Computed values

Experimentally, CuInS2 (I-42d) has a band gap of 1.5 eV (optical absorption and thermoreflectance). When chalcopyrite CuInS2 (space group I-42d) (on the r2SCAN structure) is calculated with HSE06 with spin-orbit coupling, the calculated smallest direct band-gap energy E_g,dir is 1.18 eV.
In experiments on HfC (Fm-3m), the C44 is 180 GPa. We ran MS2 on rock-salt HfC and found that its C33 is 557 GPa, its C44 is 180 GPa and its C66 is 180 GPa.
In experiments on TmPt3 (Pm-3m), the volume is 16.48 Å³/atom (diffraction). When TmPt₃ (space group Pm3̄m) is calculated with r2SCAN+D3, the atomic volume is 16.4 Å^3/atom.
We ran HSEsol on Tb₃Fe₅O₁₂ garnet and found that its aggregate shear modulus is 82.3 GPa, its polycrystalline Young's modulus E is 214 GPa, its Poisson's ratio (polycrystalline average) is 0.301, its C11 is 292 GPa, its C12 is 122 GPa and its C13 is 122 GPa.